Relaxed structures from a DFT study of As on O's site in HfO2 (P21/c)

They can include metastable forms and reference structures, such as a clean host or a free molecule. Learned potentials proposed many of the starting structures, and made any amorphous part.

A periodic cell (AsHf48O95, charge +7), relaxed in r2SCAN:
144
Lattice="-4.249 10.3634 -5.2171 -4.249 -10.3634 -5.2171 -6.8419 0 10.4537" pbc="T T T"
Hf -7.665 0.135 -9.036
O -8.878 1.318 -7.827
O -8.661 -1.371 -7.749
O -6.795 -4.144 -7.054
Hf -10.269 -0.226 -6.731
Hf -8.205 -2.844 -6.343
O -6.673 -0.349 -6.167
Hf -8.166 2.564 -6.24
O -6.386 3.499 -6.023
O -6.263 -6.823 -5.949
O -4.778 1.375 -5.609
O -4.503 -9.105 -5.313
O -4.498 -3.785 -5.348
O -9.599 1.279 -5.278
O -4.476 6.46 -5.336
O -9.161 -1.277 -5.105
O -4.489 -0.999 -5.018
As -5.949 0.28 -4.679
O -7.265 -3.366 -4.519
O -7.182 1.561 -4.518
O -7.294 6.904 -4.385
Hf -5.518 3.025 -4.164
Hf -5.515 -7.504 -4.093
Hf -10.76 -2.384 -4.122
Hf -5.592 7.967 -4.147
Hf -5.514 -2.634 -3.987
Hf -3.259 -4.99 -3.674
Hf -8.471 -4.949 -3.692
Hf -8.505 5.421 -3.671
Hf -3.301 5.453 -3.698
O -6.759 -0.863 -3.593
Hf -8.738 0.178 -3.636
Hf -3.159 0.161 -3.602
O -6.734 -6.002 -3.423
O -11.872 -0.847 -3.406
O -6.785 4.308 -3.422
O -5.121 1.065 -3.186
O -4.871 -3.928 -2.671
O -10.027 -3.835 -2.731
O -10.117 1.346 -2.708
O -4.929 6.467 -2.717
O -4.469 -6.493 -2.479
O -4.507 -1.395 -2.455
O -9.579 -1.31 -2.491
O -4.45 3.743 -2.496
O -9.54 3.837 -2.514
O -7.681 -4.222 -1.877
O -7.716 0.864 -1.923
O -2.559 -4.282 -1.813
O -12.901 0.86 -1.764
O -2.692 0.898 -1.822
O -7.735 6.038 -1.803
Hf -6.071 -5.38 -1.506
Hf -11.188 -0.203 -1.484
Hf -5.995 -0.221 -1.451
Hf -6.048 4.944 -1.52
Hf -8.905 -2.793 -1.089
Hf -8.876 2.374 -1.117
Hf -8.903 7.562 -1.097
Hf -3.76 -2.815 -1.037
Hf -3.675 2.489 -0.947
O -7.203 -6.889 -0.797
O -12.301 -1.737 -0.793
O -7.185 -1.689 -0.847
O -2.092 -1.679 -0.769
O -7.164 3.451 -0.81
O -7.175 8.628 -0.82
O -5.274 1.279 -0.218
O -10.46 -3.929 -0.133
O -5.35 -3.937 -0.103
O -10.422 1.257 -0.147
O -10.478 6.428 -0.117
O -5.364 6.426 -0.13
O -10.004 -6.452 0.115
O -4.882 -6.456 0.121
O -9.984 -1.27 0.109
O -4.881 -1.25 0.141
O -9.959 3.906 0.091
O -4.844 3.945 0.116
O -8.056 1.669 0.715
O -8.2 -8.642 0.809
O -13.23 -3.495 0.766
O -8.143 -3.485 0.761
O -8.176 6.894 0.797
O -13.265 1.668 0.927
O -2.973 1.758 0.864
Hf -11.504 -2.469 1.019
Hf -11.535 2.809 1.036
Hf -6.522 -7.559 1.098
Hf -6.422 -2.402 1.087
Hf -6.402 2.817 1.076
Hf -9.189 0.213 1.412
Hf -9.309 -5.001 1.486
Hf -4.182 0.208 1.535
Hf -9.31 5.367 1.507
O -7.614 -6.058 1.822
O -12.74 -0.904 1.81
O -7.577 -0.908 1.805
O -2.444 -0.832 1.81
O -12.705 4.287 1.83
O -7.605 4.269 1.804
O -10.816 1.317 2.376
O -10.862 -3.901 2.479
O -5.795 -3.847 2.504
O -5.756 1.336 2.467
O -10.885 6.483 2.495
O -10.42 -6.54 2.729
O -10.317 -1.44 2.721
O -5.277 -1.324 2.73
O -10.407 3.821 2.707
O -5.267 3.875 2.711
O -10.419 9.011 2.726
Hf -11.691 -0.184 3.313
O -8.539 -4.344 3.384
O -8.588 0.875 3.357
O -3.437 0.887 3.423
O -8.57 6.034 3.388
Hf -11.953 -5.353 3.673
Hf -6.821 -5.43 3.701
Hf -6.851 -0.217 3.693
Hf -11.946 4.996 3.68
Hf -6.851 4.969 3.669
Hf -9.775 -7.97 4.146
Hf -9.622 -2.922 4.094
Hf -9.667 2.424 4.077
Hf -4.667 2.368 4.121
Hf -9.743 7.52 4.1
O -8.057 -6.914 4.427
O -8.043 3.473 4.429
O -8.094 -1.659 4.467
O -6.252 1.256 5.097
O -5.74 -1.267 5.33
O -10.837 3.968 5.324
O -10.847 9.103 5.298
O -10.814 -6.381 5.358
O -9.008 -3.477 6.002
O -9.113 1.696 5.97
Hf -7.233 -2.424 6.298
Hf -7.296 2.801 6.32
Hf -5.107 0.212 6.742
O -8.473 -0.979 7.103
O -8.512 4.276 7.088
O -6.715 1.313 7.72
Hf -7.692 -0.241 8.949

A periodic cell (AsHf48O95, charge +6, atomic moments summing to 0.8 μB), relaxed in r2SCAN:
144
Lattice="-4.249 10.3634 -5.2171 -4.249 -10.3634 -5.2171 -6.8419 0 10.4537" pbc="T T T"
Hf -7.952 0.205 -8.972
O -8.695 -1.317 -7.747
O -6.855 0.648 -7.136
O -6.872 -4.322 -7.016
Hf -10.349 -0.252 -6.734
Hf -8.054 -2.808 -6.308
Hf -8.342 2.412 -6.151
O -6.26 3.282 -6.168
O -6.292 -1.732 -6.091
O -4.522 -9.089 -5.333
O -4.499 -3.958 -5.31
O -9.716 1.21 -5.294
O -4.426 6.464 -5.335
O -4.48 1.237 -5.25
O -9.123 -1.265 -5.139
O -7.329 1.707 -4.478
O -7.308 -3.441 -4.428
O -7.292 6.871 -4.448
Hf -5.665 -7.507 -4.15
Hf -10.68 -2.37 -4.133
Hf -5.595 -2.407 -4.124
Hf -5.571 2.767 -4.088
Hf -5.631 7.956 -4.148
Hf -8.498 -4.958 -3.721
Hf -3.436 -4.982 -3.687
Hf -8.468 0.16 -3.695
Hf -3.33 0.221 -3.662
Hf -8.46 5.386 -3.691
Hf -3.341 5.415 -3.672
O -6.719 -0.861 -3.463
O -6.744 4.295 -3.491
O -6.765 -6.008 -3.432
O -11.909 -0.902 -3.345
O -5.005 -9.013 -2.701
O -4.909 -3.856 -2.728
O -10.042 -3.84 -2.727
O -10.031 1.322 -2.704
O -4.933 1.345 -2.704
O -4.924 6.526 -2.735
O -4.489 -6.509 -2.473
O -9.549 -1.33 -2.532
O -4.426 -1.349 -2.512
O -9.546 3.834 -2.531
O -4.427 3.855 -2.526
O -2.569 -4.391 -1.838
O -7.742 -4.315 -1.825
O -7.695 0.833 -1.837
O -12.824 0.944 -1.776
O -2.618 0.871 -1.812
O -7.726 6.05 -1.827
Hf -11.128 -0.196 -1.55
Hf -6.079 -5.385 -1.519
Hf -5.968 -0.234 -1.533
Hf -5.993 4.987 -1.549
Hf -8.783 2.372 -1.179
Hf -8.858 -2.787 -1.13
Hf -3.781 -2.827 -1.103
Hf -3.812 2.384 -1.084
Hf -8.913 7.566 -1.095
O -7.118 3.433 -0.869
O -7.184 -6.935 -0.801
O -2.063 -1.764 -0.841
O -7.15 -1.734 -0.837
O -2.071 3.464 -0.823
O -7.219 8.649 -0.793
O -12.381 -1.524 -0.586
O -5.353 -3.953 -0.121
O -10.469 -3.913 -0.116
O -5.365 1.238 -0.109
O -10.454 1.27 -0.079
O -5.367 6.442 -0.129
O -10.472 6.469 -0.106
O -9.933 -1.28 0.035
O -9.818 4.027 0.014
O -4.912 -6.468 0.132
O -9.986 -6.42 0.11
O -4.849 -1.287 0.105
O -4.867 3.93 0.095
O -8.216 -8.649 0.816
O -8.155 -3.464 0.783
O -8.175 1.749 0.772
O -3.071 1.726 0.802
Hf -11.21 2.911 0.831
O -8.148 6.946 0.789
O -13.277 -3.327 0.916
O -13.265 1.607 0.92
Hf -11.436 -2.515 0.987
Hf -6.525 -7.587 1.136
Hf -6.415 -2.41 1.052
Hf -6.426 2.811 1.074
Hf -9.229 0.143 1.422
Hf -9.301 -4.97 1.528
Hf -4.258 0.213 1.514
Hf -9.253 5.473 1.545
O -7.627 -6.058 1.822
O -7.622 -0.887 1.777
O -2.507 -0.868 1.785
O -7.588 4.341 1.794
O -12.757 4.01 1.876
O -5.783 -3.852 2.482
O -10.836 -3.802 2.538
O -10.825 -1.105 2.471
O -5.856 1.329 2.494
O -10.913 6.517 2.512
As -13.126 2.361 2.64
O -10.407 -6.511 2.744
O -5.362 -1.326 2.729
O -11.443 1.7 2.673
O -5.296 3.841 2.71
O -10.334 3.929 2.658
O -10.416 9.027 2.739
O -8.872 0.837 3.328
O -8.547 -4.311 3.403
O -3.529 0.854 3.407
O -8.543 6.15 3.444
Hf -6.811 -5.335 3.641
Hf -12.007 -5.397 3.7
Hf -6.906 -0.205 3.702
Hf -6.841 4.965 3.67
Hf -11.869 5.085 3.707
Hf -11.897 -0.249 3.932
Hf -9.796 -7.953 4.11
Hf -4.679 2.37 4.123
Hf -9.724 -2.907 4.21
Hf -9.743 2.466 4.203
Hf -9.735 7.625 4.174
O -8.12 -1.691 4.412
O -8.047 3.481 4.407
O -8.015 -6.857 4.46
O -6.282 1.266 5.093
O -10.807 -1.303 5.345
O -5.784 -1.235 5.323
O -10.914 3.942 5.315
O -10.9 9.122 5.336
O -10.832 -6.467 5.369
O -8.973 -3.594 6.008
O -9.018 1.752 6.029
Hf -7.292 -2.374 6.298
Hf -7.284 2.82 6.31
Hf -5.113 0.213 6.759
O -8.481 -0.887 7.023
O -8.452 4.362 7.005
O -6.657 1.346 7.737
Hf -7.77 -0.231 8.89

A periodic cell (AsHf48O95, charge -3), relaxed in r2SCAN with forces of up to 0.14 eV/Å left:
144
Lattice="-4.249 10.3634 -5.2171 -4.249 -10.3634 -5.2171 -6.8419 0 10.4537" pbc="T T T"
Hf -7.581 0.267 -8.804
O -8.673 -1.389 -7.718
As -6.145 1.894 -7.083
O -6.826 -4.302 -7.04
Hf -10.178 -0.217 -6.719
Hf -8.03 -2.844 -6.303
Hf -8.346 2.446 -6.211
O -6.316 -1.75 -5.997
O -6.756 4.104 -5.645
O -4.498 -9.096 -5.304
O -4.482 -3.959 -5.344
O -4.311 1.105 -5.264
O -4.486 6.407 -5.345
O -9.851 1.236 -5.236
O -9.111 -1.319 -5.095
O -7.29 -3.484 -4.406
Hf -5.72 2.718 -4.392
O -7.257 6.883 -4.431
O -7.513 1.822 -4.314
Hf -5.582 -7.535 -4.131
Hf -10.702 -2.391 -4.135
Hf -5.585 -2.374 -4.119
Hf -5.54 7.988 -4.125
Hf -8.491 -4.969 -3.689
Hf -3.365 -4.943 -3.711
Hf -8.512 0.195 -3.723
Hf -3.318 0.206 -3.66
Hf -8.324 5.317 -3.725
Hf -3.39 5.341 -3.697
O -6.8 -6.053 -3.41
O -11.873 -0.897 -3.404
O -6.747 -0.844 -3.441
O -6.722 4.168 -3.237
O -5.029 -8.992 -2.725
O -10.052 -3.858 -2.712
O -4.95 -3.827 -2.736
O -10.066 1.308 -2.682
O -4.928 1.355 -2.743
O -4.918 6.491 -2.724
O -4.53 -6.446 -2.484
O -9.563 -1.349 -2.484
O -4.442 -1.318 -2.481
O -9.558 3.808 -2.445
O -4.333 3.905 -2.407
O -2.566 -4.158 -1.931
O -12.809 0.873 -1.855
O -7.754 -4.298 -1.809
O -7.741 0.844 -1.796
O -2.585 0.879 -1.795
O -7.671 6.032 -1.828
Hf -6.063 -5.368 -1.509
Hf -11.12 -0.219 -1.508
Hf -6.013 -0.192 -1.531
Hf -5.968 4.898 -1.49
Hf -8.903 -2.796 -1.069
Hf -3.769 -2.795 -1.1
Hf -8.897 2.349 -1.065
Hf -3.79 2.37 -1.108
Hf -8.854 7.5 -1.098
O -7.223 -6.906 -0.807
O -12.311 -1.71 -0.76
O -7.172 -1.726 -0.809
O -2.066 -1.682 -0.772
O -2.059 3.462 -0.803
O -7.161 8.617 -0.801
O -7.197 3.465 -0.724
O -5.317 -3.91 -0.158
O -10.462 -3.925 -0.102
O -10.432 1.225 -0.114
O -5.348 1.251 -0.125
O -10.452 6.411 -0.12
O -5.34 6.409 -0.097
O -9.985 -6.434 0.123
O -9.972 -1.288 0.119
O -4.858 -1.253 0.125
O -5.06 -6.4 0.196
O -9.979 3.889 0.157
O -4.869 3.895 0.15
O -13.18 1.566 0.635
O -8.227 -8.625 0.83
O -13.263 -3.496 0.818
O -8.122 -3.496 0.794
O -8.091 1.665 0.797
O -3.05 1.721 0.802
O -8.138 6.853 0.794
Hf -11.567 -2.391 1.095
Hf -6.373 -2.426 1.083
Hf -6.428 2.792 1.112
Hf -6.5 -7.58 1.159
Hf -11.58 2.756 1.166
Hf -9.331 -4.968 1.534
Hf -9.234 0.171 1.509
Hf -4.177 0.203 1.535
Hf -9.356 5.359 1.555
O -7.542 -0.937 1.823
O -2.48 -0.89 1.817
O -7.617 4.282 1.843
O -12.715 4.394 1.758
O -7.657 -6.077 1.854
O -12.741 -0.918 1.911
O -10.619 1.29 2.445
O -10.895 -3.869 2.501
O -5.73 -3.907 2.465
O -5.76 1.304 2.496
O -10.877 6.527 2.501
O -10.413 -6.519 2.733
O -10.33 -1.388 2.709
O -5.25 -1.387 2.734
O -5.31 3.831 2.745
O -10.362 3.876 2.752
O -10.399 9.029 2.762
O -8.559 -4.315 3.407
O -8.484 0.845 3.445
O -3.47 0.844 3.427
O -8.562 6.067 3.426
Hf -11.981 -5.416 3.698
Hf -6.85 -5.434 3.721
Hf -11.863 -0.369 3.73
Hf -6.827 -0.262 3.709
Hf -12.086 4.889 3.713
Hf -6.872 4.952 3.71
Hf -9.748 -8.018 4.14
Hf -9.729 -2.847 4.146
Hf -9.748 2.342 4.134
Hf -4.641 2.341 4.134
Hf -9.776 7.527 4.158
O -8.045 -6.907 4.443
O -8.025 -1.74 4.431
O -8.043 3.456 4.434
O -6.217 1.225 5.111
O -10.889 3.869 5.347
O -10.823 -6.463 5.356
O -10.801 -1.353 5.388
O -5.717 -1.293 5.353
O -10.831 9.107 5.372
O -8.994 -3.479 5.989
O -8.952 1.698 6.055
Hf -7.288 -2.394 6.324
Hf -7.289 2.797 6.316
Hf -5.09 0.195 6.748
O -8.475 4.296 7.029
O -8.452 -0.904 7.069
O -6.643 1.322 7.739
Hf -7.703 -0.22 8.968

A periodic cell (AsHf48O95, charge -2, atomic moments summing to 0.7 μB), relaxed in r2SCAN with forces of up to 0.14 eV/Å left:
144
Lattice="-4.249 10.3634 -5.2171 -4.249 -10.3634 -5.2171 -6.8419 0 10.4537" pbc="T T T"
Hf -7.577 0.265 -8.865
O -8.669 -1.341 -7.704
As -6.168 1.871 -7.099
O -6.836 -4.291 -7.043
Hf -10.229 -0.223 -6.724
Hf -8.026 -2.818 -6.307
Hf -8.328 2.504 -6.21
O -6.321 -1.694 -5.995
O -6.736 4.096 -5.648
O -4.496 -9.093 -5.311
O -4.486 -3.95 -5.346
O -4.307 1.111 -5.269
O -9.776 1.242 -5.268
O -4.486 6.413 -5.349
O -9.116 -1.275 -5.097
O -7.284 -3.467 -4.42
O -7.253 6.89 -4.436
O -7.47 1.787 -4.35
Hf -5.702 2.756 -4.313
Hf -5.587 -7.534 -4.129
Hf -10.703 -2.388 -4.136
Hf -5.582 -2.36 -4.119
Hf -5.547 7.998 -4.128
Hf -8.486 -4.953 -3.699
Hf -3.366 -4.933 -3.714
Hf -8.51 0.205 -3.69
Hf -3.32 0.213 -3.668
Hf -8.354 5.356 -3.713
Hf -3.386 5.355 -3.704
O -6.796 -6.044 -3.414
O -11.873 -0.898 -3.405
O -6.757 -0.852 -3.419
O -6.766 4.168 -3.226
O -4.975 -9.002 -2.7
O -10.049 -3.845 -2.716
O -4.951 -3.816 -2.736
O -10.059 1.318 -2.695
O -4.935 1.358 -2.742
O -4.916 6.51 -2.73
O -4.529 -6.434 -2.481
O -9.565 -1.335 -2.482
O -4.442 -1.309 -2.485
O -4.374 3.891 -2.452
O -9.569 3.823 -2.443
O -2.567 -4.148 -1.934
O -12.804 0.897 -1.875
O -7.753 -4.283 -1.817
O -7.737 0.863 -1.794
O -2.586 0.892 -1.805
O -7.67 6.058 -1.828
Hf -6.069 -5.35 -1.514
Hf -11.129 -0.209 -1.512
Hf -6.011 -0.192 -1.525
Hf -5.979 4.915 -1.493
Hf -8.911 -2.785 -1.065
Hf -3.769 -2.785 -1.101
Hf -8.901 2.37 -1.057
Hf -3.792 2.377 -1.112
Hf -8.872 7.51 -1.092
O -7.211 -6.899 -0.808
O -12.318 -1.695 -0.761
O -7.177 -1.717 -0.8
O -2.068 -1.671 -0.771
O -2.071 3.472 -0.796
O -7.176 8.632 -0.796
O -7.205 3.489 -0.717
O -5.318 -3.9 -0.154
O -10.467 -3.919 -0.1
O -10.429 1.229 -0.122
O -5.344 1.263 -0.125
O -10.452 6.411 -0.118
O -5.337 6.433 -0.109
O -9.978 -6.432 0.118
O -9.984 -1.28 0.12
O -4.863 -1.245 0.124
O -4.866 3.913 0.134
O -5.047 -6.387 0.203
O -9.989 3.89 0.165
O -13.172 1.544 0.604
O -8.199 -8.641 0.804
O -13.267 -3.495 0.809
O -8.122 -3.491 0.793
O -8.09 1.679 0.795
O -3.041 1.72 0.798
O -8.136 6.855 0.793
Hf -11.573 -2.39 1.094
Hf -6.383 -2.413 1.088
Hf -6.428 2.807 1.11
Hf -6.502 -7.571 1.156
Hf -11.593 2.753 1.17
Hf -9.332 -4.962 1.528
Hf -9.233 0.179 1.495
Hf -4.192 0.213 1.526
Hf -9.356 5.363 1.555
O -7.54 -0.921 1.826
O -2.486 -0.884 1.819
O -12.727 4.388 1.768
O -7.66 -6.083 1.852
O -12.742 -0.919 1.908
O -7.623 4.283 1.851
O -10.626 1.283 2.442
O -10.897 -3.867 2.502
O -5.734 -3.898 2.469
O -5.757 1.316 2.494
O -10.876 6.532 2.499
O -10.421 -6.51 2.728
O -10.322 -1.388 2.707
O -5.251 -1.373 2.736
O -5.306 3.848 2.735
O -10.384 3.874 2.757
O -10.401 9.038 2.76
O -8.558 -4.313 3.397
O -8.481 0.855 3.438
O -3.469 0.857 3.419
O -8.563 6.075 3.421
Hf -11.987 -5.41 3.702
Hf -6.859 -5.435 3.728
Hf -11.829 -0.36 3.723
Hf -6.83 -0.249 3.714
Hf -12.089 4.907 3.716
Hf -6.871 4.961 3.707
Hf -9.752 -8.006 4.124
Hf -9.722 -2.85 4.145
Hf -9.741 2.34 4.128
Hf -4.647 2.358 4.127
Hf -9.774 7.531 4.147
O -8.022 -1.734 4.429
O -8.049 3.471 4.436
O -8.059 -6.895 4.453
O -6.209 1.239 5.112
O -10.909 3.866 5.333
O -10.834 -6.462 5.362
O -10.797 -1.351 5.381
O -5.719 -1.29 5.356
O -10.831 9.116 5.369
O -8.989 -3.484 5.983
O -8.951 1.705 6.048
Hf -7.289 -2.391 6.322
Hf -7.293 2.809 6.311
Hf -5.089 0.202 6.742
O -8.488 4.299 7.034
O -8.457 -0.901 7.064
O -6.642 1.331 7.73
Hf -7.71 -0.213 8.952

A periodic cell (AsHf24O47, charge +7), relaxed in HSE06 with forces of up to 0.15 eV/Å left:
72
Lattice="5.9776 -5.1817 -5.2301 5.9776 5.1817 -5.2301 3.3847 0 10.4407" pbc="T T T"
O 8.597 0.895 -7.1
Hf 10.249 -0.224 -6.778
Hf 7.332 2.29 -6.31
Hf 7.372 -2.735 -6.195
O 9.028 -1.698 -5.992
O 10.862 1.28 -5.318
O 11.297 -1.278 -5.151
O 6.163 3.85 -5.165
O 6.205 -1.307 -5.086
O 8.033 1.669 -4.453
O 8.033 -3.511 -4.295
Hf 9.715 2.727 -4.187
Hf 9.711 -2.352 -4.136
Hf 11.742 0.148 -3.706
Hf 6.829 0.213 -3.699
O 8.538 -0.871 -3.379
O 5.585 -3.894 -2.669
O 5.201 1.307 -2.732
O 10.364 1.296 -2.728
O 5.812 3.813 -2.577
O 5.73 -1.306 -2.485
O 10.854 -1.333 -2.535
O 12.776 0.822 -1.981
O 7.613 1.028 -1.855
O 2.357 0.842 -1.827
Hf 9.248 -0.16 -1.554
Hf 4.164 -0.226 -1.486
Hf 6.267 2.36 -1.173
Hf 6.324 -2.631 -1.067
O 7.788 4.815 -0.947
O 3.003 -1.715 -0.762
O 8.053 -1.652 -0.784
O 4.863 1.252 -0.155
O 10.009 1.379 -0.132
O 5.345 -1.269 0.104
O 10.454 -1.199 0.062
O 7.299 -3.648 0.681
O 12.395 1.588 0.702
O 7.235 1.805 0.65
Hf 8.968 -2.198 1.047
Hf 8.993 2.516 1.22
Hf 0.826 0.072 1.368
Hf 6.125 0.269 1.412
Hf 11.249 0.155 1.521
O 7.721 4.288 1.594
O 12.866 -0.966 1.821
O 2.577 -0.898 1.815
O 7.729 -0.877 1.799
O 9.336 -4.176 1.998
O 4.522 1.33 2.382
O 9.623 1.155 2.526
O 10.011 -1.506 2.732
O 5.026 -1.44 2.692
O 9.98 3.72 2.718
Hf 3.638 -0.2 3.321
O 6.774 0.902 3.315
Hf 8.442 -0.267 3.731
Hf 8.495 4.895 3.693
Hf 5.71 -2.956 4.068
Hf 5.602 2.403 4.064
O 7.265 3.452 4.332
O 7.22 -1.687 4.499
O 3.693 1.361 4.829
O 9.142 -3.977 4.998
O 9.092 1.205 5.099
O 3.986 -1.01 5.403
As 2.531 0.252 5.746
O 6.201 1.666 5.923
Hf 8.081 -2.439 6.307
Hf 7.999 2.718 6.254
Hf 5.311 0.109 6.796
O 6.839 -1.029 7.093

A periodic cell (AsHf24O47, charge +6, net moment 1 μB), relaxed in HSE06 with forces of up to 0.19 eV/Å left:
72
Lattice="5.9776 -5.1817 -5.2301 5.9776 5.1817 -5.2301 3.3847 0 10.4407" pbc="T T T"
O 8.507 0.891 -7.061
Hf 10.17 -0.26 -6.86
Hf 7.278 -2.795 -6.34
Hf 7.297 2.347 -6.311
O 9.048 -1.725 -6.001
O 11.531 -1.215 -5.302
O 10.766 1.196 -5.32
O 6.2 3.873 -5.151
O 6.218 -1.311 -5.125
Hf 10.153 -2.328 -4.436
O 8.115 -3.617 -4.336
O 8.017 1.698 -4.321
Hf 9.797 2.605 -4.193
Hf 6.6 -5.044 -3.806
Hf 6.812 0.139 -3.716
Hf 12.113 0.181 -3.705
O 8.596 -1.243 -3.392
O 5.279 -3.893 -2.727
As 8.262 -2.888 -2.652
O 5.347 1.262 -2.738
O 10.468 1.292 -2.697
O 11.02 -1.325 -2.627
O 5.832 3.786 -2.602
O 5.766 -1.383 -2.516
O 7.667 -4.564 -1.955
O 12.801 0.862 -1.866
O 7.679 0.672 -1.835
O 2.531 0.911 -1.788
Hf 4.176 -0.242 -1.525
Hf 9.478 -0.192 -1.541
Hf 6.595 2.287 -1.214
Hf 6.23 -2.82 -1.017
O 8.276 -1.985 -1.011
O 8.291 3.341 -0.977
O 2.938 -1.603 -0.563
O 4.937 1.205 -0.118
O 10.014 1.201 -0.109
O 5.37 -1.348 0.053
O 10.441 -1.304 0.067
O 7.189 -3.467 0.709
O 12.327 1.639 0.732
O 7.182 1.725 0.742
Hf 8.953 -2.486 1.099
Hf 8.942 2.724 1.083
Hf 6.125 0.108 1.416
Hf 11.115 0.174 1.52
O 7.763 -0.911 1.684
O 7.834 4.314 1.715
O 12.834 -0.934 1.771
O 9.577 -3.867 2.525
O 4.586 -1.198 2.491
O 9.525 1.285 2.49
O 3.945 1.628 2.629
O 10.015 -1.359 2.719
O 10.072 3.79 2.716
O 6.521 0.778 3.296
Hf 8.443 -0.217 3.66
Hf 8.498 4.913 3.651
Hf 3.486 -0.279 3.906
Hf 5.632 -2.88 4.166
Hf 5.616 2.403 4.167
O 7.258 -1.695 4.397
O 7.325 3.391 4.365
O 9.128 -3.95 5.104
O 9.127 1.196 5.085
O 4.036 1.201 5.192
O 4.561 -1.327 5.344
O 6.345 1.644 5.981
Hf 7.996 -2.375 6.277
Hf 8.028 2.707 6.275
Hf 5.165 0.172 6.797
O 6.826 -0.958 7.108

A periodic cell (AsHf24O47, charge -2, net moment 1 μB), relaxed in HSE06 with forces of up to 0.13 eV/Å left:
72
Lattice="5.9776 -5.1817 -5.2301 5.9776 5.1817 -5.2301 3.3847 0 10.4407" pbc="T T T"
O 8.494 0.895 -7.064
Hf 10.192 -0.234 -6.744
Hf 7.298 -2.801 -6.361
Hf 7.302 2.371 -6.349
O 9.027 -1.731 -6.023
O 10.645 1.239 -5.288
O 6.23 -1.3 -5.065
O 11.336 -1.285 -5.124
O 6.222 3.967 -5.117
O 8.157 -3.666 -4.662
O 7.983 1.764 -4.465
Hf 9.754 -2.465 -4.12
Hf 9.692 2.775 -4.091
Hf 6.876 -4.911 -3.669
Hf 6.859 0.241 -3.719
Hf 11.916 0.161 -3.717
O 8.607 -0.79 -3.514
O 5.288 1.365 -2.767
O 5.254 -3.825 -2.719
O 10.381 1.293 -2.703
O 10.938 -1.35 -2.527
O 5.698 -1.256 -2.477
O 5.792 3.865 -2.517
As 8.349 -3.256 -1.912
O 2.509 0.942 -1.927
O 7.668 1.017 -1.947
O 12.728 0.824 -1.826
Hf 14.46 -0.196 -1.561
Hf 9.228 -0.306 -1.55
Hf 4.161 -0.155 -1.521
Hf 11.563 2.281 -1.086
Hf 6.449 2.4 -1.129
Hf 6.151 -2.705 -1.006
O 2.99 -1.679 -0.804
O 8.163 3.526 -0.778
O 7.684 -1.068 -0.411
O 4.934 1.277 -0.21
O 9.982 1.181 -0.133
O 10.414 -1.343 0.063
O 5.16 -1.227 0.172
O 7.257 1.696 0.732
O 6.986 -3.411 0.848
Hf 8.766 -2.481 0.82
O 12.301 1.658 0.793
Hf 8.918 2.808 1.075
Hf 6.245 0.1 1.418
Hf 11.082 0.153 1.506
O 12.833 -0.895 1.785
O 7.731 4.321 1.775
O 2.555 -0.909 1.914
O 7.815 -1.068 1.988
O 4.759 1.217 2.344
O 9.518 -3.816 2.433
O 9.565 1.338 2.468
O 5.004 -1.428 2.714
O 10.032 3.867 2.705
O 10.167 -1.262 2.796
O 6.889 0.845 3.372
Hf 3.522 -0.354 3.68
Hf 8.52 -0.289 3.735
Hf 5.625 2.314 4.05
O 7.318 3.451 4.364
O 7.278 -1.742 4.474
O 9.113 -3.905 5.102
O 4.187 1.103 5.117
O 9.141 1.246 5.087
O 4.542 -1.363 5.351
O 6.388 1.697 5.96
Hf 8.004 -2.377 6.32
Hf 8.046 2.822 6.269
Hf 5.16 0.218 6.72
O 6.823 -0.895 7.033

A periodic cell (AsHf24O47, charge -3), relaxed in HSE06 with forces of up to 0.21 eV/Å left:
72
Lattice="5.9776 -5.1817 -5.2301 5.9776 5.1817 -5.2301 3.3847 0 10.4407" pbc="T T T"
O 8.505 0.903 -7.055
Hf 10.25 -0.219 -6.742
Hf 7.313 -2.8 -6.356
Hf 7.305 2.372 -6.342
O 9.048 -1.732 -6.031
O 10.59 1.239 -5.253
O 6.23 -1.294 -5.07
O 11.341 -1.323 -5.122
O 6.213 3.976 -5.117
O 8.149 -3.646 -4.646
O 7.964 1.78 -4.447
Hf 9.761 -2.461 -4.131
Hf 9.695 2.778 -4.085
Hf 11.927 0.168 -3.755
Hf 6.858 0.236 -3.718
Hf 6.871 -4.894 -3.598
O 8.611 -0.788 -3.524
O 5.28 1.342 -2.774
O 5.19 -3.806 -2.746
O 10.379 1.298 -2.695
O 5.701 -1.272 -2.482
O 10.959 -1.337 -2.542
O 5.781 3.813 -2.541
As 8.373 -3.235 -1.899
O 2.515 0.933 -1.921
O 7.662 0.997 -1.947
O 12.728 0.826 -1.83
Hf 9.244 -0.315 -1.559
Hf 14.464 -0.185 -1.556
Hf 4.17 -0.177 -1.523
Hf 11.554 2.28 -1.092
Hf 6.445 2.379 -1.131
Hf 6.156 -2.765 -1.008
O 2.983 -1.675 -0.796
O 8.174 3.464 -0.78
O 7.691 -1.07 -0.421
O 4.933 1.254 -0.211
O 9.982 1.178 -0.124
O 10.442 -1.33 0.071
O 5.161 -1.243 0.168
O 7.251 1.685 0.743
Hf 8.759 -2.481 0.774
O 12.291 1.671 0.785
O 6.967 -3.366 0.887
Hf 8.917 2.798 1.077
Hf 6.235 0.089 1.422
Hf 11.097 0.154 1.52
O 12.845 -0.887 1.776
O 7.749 4.34 1.752
O 2.546 -0.902 1.924
O 7.837 -1.043 1.973
O 4.767 1.232 2.34
O 9.528 -3.812 2.434
O 9.568 1.341 2.477
O 4.991 -1.413 2.72
O 10.033 3.867 2.709
O 10.184 -1.25 2.814
O 6.885 0.843 3.378
Hf 3.477 -0.346 3.687
Hf 8.523 -0.289 3.728
Hf 5.615 2.322 4.044
O 7.32 3.448 4.349
O 7.27 -1.736 4.459
O 9.108 -3.89 5.096
O 4.179 1.111 5.121
O 9.139 1.243 5.085
O 4.532 -1.356 5.353
O 6.384 1.699 5.959
Hf 8.006 -2.371 6.307
Hf 8.05 2.824 6.263
Hf 5.156 0.223 6.723
O 6.815 -0.898 7.031
